Computed values

ordered Cd0.8Hg0.2S in P3m1, no. 156, P3m1-ordered, unlike-pair fraction 10%; DFT-PBEsol; cell volume per atom: 25.0 Å^3/atom
PbO, sheet; DFT-PBE; ΔE_f: -1.09 eV per atom
o-LiMnO2, +1.5% equibiaxial strain in (010); DFT-r2SCAN; net magnetization: 0.00 μB/atom
TaSTe in R3m, no. 160; optB88-vdW; electronic DOS in a window of about ±0.2 eV centered on the Fermi energy: 1.005 states/eV per atom; average electron speed at the Fermi level: 2.001 10⁵ m/s
GeSiC2 in P3m1, +2% biaxial strain in the (0001) plane; DFT-PBE; computed band gap E_g: 1.72 eV
SrPd2As2 in P4/nmm, no. 129; optB88-vdW; ΔE_f: -0.78 eV per atom
HfN in F-43m, no. 216; DFT-PBE; electronic DOS in a window of about ±0.2 eV centered on the Fermi energy: 0.323 states/eV per atom; average electron speed at the Fermi level: 7.383 10⁵ m/s
hexagonal-diamond Ge in P63/mmc, no. 194, uniaxial strain ∥ [11-20]: +1%; DFT-PBE (remark: without LO-TO splitting); highest-frequency Γ mode without LO–TO splitting: 275 cm^-1; vs measured: unstrained Ge (4-layer polytype, P63/mmc): highest zone-centre phonon 299 cm⁻¹ (powder, Raman)
InBPAs in P3m1, no. 156; PET-OMAD-S (machine-learned potential); ΔE_f: 0.13 eV per atom
Rb2PdTe2 in Immm, no. 71; DFT (LDA); a-axis lattice constant: 3.965 Å; b lattice parameter: 7.834 Å; unit cell dimension c: 10.43 Å; calculated density: 5.461 g/cc; mean NN distance: 2.995 Å; smallest first-neighbour distance of palladium: 2.610 Å
Cs2Pd3Se4 in Fddd; PET-OMAD-S (machine-learned potential); cell volume per atom: 28.2 Å^3/atom
PdAuAg6 in P4/mmm, no. 123, uniaxial strain ∥ [001]: -3%; SevenNet-0 (machine-learned potential); E(ε) − E(0): 1.511 meV per atom; uniaxial tensile stress (negative in compression): -0.851 GPa